Simulation summary

Compound & Space group & Case & measured & Functional & Remark & Total magnetic moment per atom [μ_B/atom] \\
\hline
Al₂Os₂NdB & P4/mmm & - & - & DFT-LDA & - & 0.5 \\
In₂Fe & Fmmm & - & - & v2-sregTM & not the ground state & 0.0 \\
TbSH & P4/nmm & - & - & PBEsol+U & - & 2.0 \\
NbVRh2Pt2Zn2 & C222 & - & - & AM05 & - & 0.1 \\
GaCo₃ & Fm3̄m & - & - & AM05+SOC & doubtful: the run may have ended in a false, metastable or unconverged electronic or spin state & 0.0 \\
L12 PdNi₃ & - & - & Ni0.75Pd0.25 (alloy, Fm-3m): saturation moment per atom 0.59 μB & rVV10 & - & 0.6 \\
Pt₂Mn₃ & P4/mmm & lattice fixed to that of Mn₃Ni₂ & - & DFT-LDA & - & 0.9 \\
CoSr₃O₆ & C2/m & lattice fixed to that of Ba₃CoO₆ & - & HSE & - & 0.3 \\
OsLuH₆ & R3̄m & - & - & r²SCAN & - & 0.1 \\
Fe₂W & Fd3̄m & - & - & HSE & - & 2.0 \\
hexagonal FeInO₃ & - & at 9 GPa & - & HSE & not the ground state & 1.0 \\
Ir₅Mn & P2/m & - & - & r²SCAN & - & 0.3 \\